Simulation summary

Formula  Symmetry  System  Method  Remark  Calculated bandgap [eV]  experiment
silver hexathiohypodiphosphate  Imm2, no. 44  using the Ag2AsS3 cell parameters  HSE06  doubtful: it relaxed to a cell whose proportions differ from the given one's by over 8%  0.00  -
HfNi6Sn  P-6m2, no. 187  -  r2SCAN  -  0.00  -
LiLu2RuO6  P21/c, no. 14  uniaxial strain ε = -2.4% along [010]  LDA  -  0.00  -
InHgBi2As2  Pm, no. 6  using the CdHgBi2As2 cell parameters  HSE06  -  0.00  -
MgCdSi2P4  I-4, no. 82  -  HSE06  -  2.11  -
WRu2Ir  Cmcm, no. 63  -  HSE06  -  0.00  -
Zr2Ru3In  P4/mmm, no. 123  using the Ta2Ru3In cell parameters  HSE06  -  0.00  -
sudovikovite (platinum diselenide)  -  uniaxial strain ε = +1% along [11-20]  MS1  -  0.00  PtSe2 (1T, P-3m1): band gap 0.62 eV (film, bilayer, scanning tunneling spectroscopy)
In2AlP2As  I-4m2, no. 119  biaxially strained by +1.6% in the (001) plane, cell otherwise fixed  MN15-L  -  1.47  -
Hg4MgZnSe4Te2  C222, no. 21  -  revPBE0  -  1.10  -
Sn2Ge3SeTe4  R3m  -2.4% biaxial strain in the (11-20) plane, other dimensions held  HSE06  -  0.25  -
CaAlSi  I41md, no. 109  -  HSE06  -  0.00  CaAlSi (P-6m2): band gap 0 eV (a metal, no gap)
In2GeBr2I2  C2/m, no. 12  -  r2SCAN  doubtful: it relaxed to a cell whose proportions differ from the given one's by over 8%  1.70  -
CdSc2S4  P-42m  -  HSE03  -  3.10  CdSc2S4 (spinel, Fd-3m): band gap 2.3 eV
MgCu4In  F-43m, no. 216  using the YCu4In cell parameters  r2SCAN  -  0.00  -
InGaSbAs  P4/nmm, no. 129  -  PBEsol  -  0.00  -
alpha-LiFeO2-type lithium indium oxide  -  -  HSE06@PBE  -  3.27  band gap 4.0 eV (tetragonal, powder, UV-vis diffuse reflectance)
GaPV2O8  C2/m, no. 12  -  PBEsol  -  0.00  -
AuN2Te  P-1, no. 2  -  optB88-vdW  -  1.00  -
VPdAl2  P4/mmm, no. 123  -  vdW-DF2  -  0.00  -
alpha-zinc diphosphide  -  +4.5% shear, axes [001] and [100]  DD-r²SCANH  -  2.20  unstrained ZnP2 (P41212): band gap 2.18 eV (single crystal, 293 K)
InAl4N2As3  R3m, no. 160  -  HSEsol  -  0.00  -
Sr3GeO5  P-43m  at 5 GPa  TPSSh  -  3.59  -
BiCuSeO  P4/nmm  at 12 GPa  LDA+SOC  -  0.15  BiCuSeO (ZrSiCuAs type, P4/nmm) at ambient pressure: band gap 0.8 eV (approximate)